Computed values

| formula | space group | case | experiment | functional | result |
|---|---|---|---|---|---|
| nitronium nitrate (N2O5) | P63/mmc | at 2 GPa | - | DD-RSH-CAM | computed min. direct gap 6.169 eV |
| ordered In<sub>0.75</sub>Ga<sub>0.25</sub>P | I-42m | - | In0.75Ga0.25P (P63mc): band gap 1.6 eV (nanostructure, 10 K, photoluminescence assigned to band-to-band emission) | r²SCAN0 | computed min. direct gap 2.484 eV |
| PbMgS<sub>2</sub> | Pmmn | fixed BaMgS<sub>2</sub> cell | - | DFT-HSE06 | computed min. direct gap 2.574 eV |
| Pb<sub>2</sub>SnO<sub>4</sub> | I4/mmm | external pressure of 3 GPa | - | B3LYP | computed min. direct gap 3.607 eV; optical transition energy (median) 7.317 eV |